formula	symmetry	system	functional	remark	result	expt.
AuHO2	Pmn21	nanosheet, N = 2 layers	HSE06@PBE	-	ionization potential 7.76 eV	-
niobium sulfide Nb2S5	C2	(100) slab, 7.8 Å thick	HSE06+D3(BJ)	-	electron affinity 5.13 eV	-
otavite (cadmium carbonate)	-	-	LDA	-	volume 11.1 Å³/atom	volume = 11.39 Å³/atom (diffraction)
InBAsP (100) surface	Pmn21	7.4 Å thick	PBE+D3(BJ)	-	computed band gap 1.12 eV	-
hexagonal perovskite cesium magnesium chloride	-	V_Cl^{0} center, relative to the pure elements, supercell of 30 atoms	PBE	-	formation energy 4.28 eV	-
ZnO (zinc oxide)	P63mc	Cu_Zn center (site 1 of 2), 6.25% Cu substitution	HSE06	-	computed widest gap near the Fermi level 0.818 eV; computed gap between filled and empty levels 0.000 eV; net spin moment of the cell 1 μB; largest spin moment on one atom 0.615 μB	undoped ZnO (wurtzite, P63mc): band gap = 3.38 eV
BaCdSbF (100) surface	P4/nmm	9.3 Å thick	PBE	-	ionization potential 3.17 eV	-
GaPb3 intermetallic	P63/mmc	V_Ga^{0} center, Ga-rich limit, 24-atom supercell	PBE	-	formation energy 0.11 eV	-
BiSbSeS2	R3m	-	LDA	doubtful: the gap is so narrow that the bands may be inverted	electron effective mass 0.34 m_e	-
In2Al5PAs6	P1	neutral As vacancy (site 2 of 6), 28-atom cell	PBE	-	computed widest gap near the Fermi level 0.239 eV; computed gap between filled and empty levels 0.000 eV	-
ordered Sc0.6Al0.1In0.3N	Pm	-	PET-MAD-S 1.6 (machine-learned potential)	-	volume 11.4 Å³/atom	-
InGaZnO4	R3m	(11-20) surface, 5.0 Å film	vdW-DF	doubtful: the cells may differ in a second way, such as a distortion that only some of them made, so their differences needn't come from the stated change	electron affinity 4.69 eV	-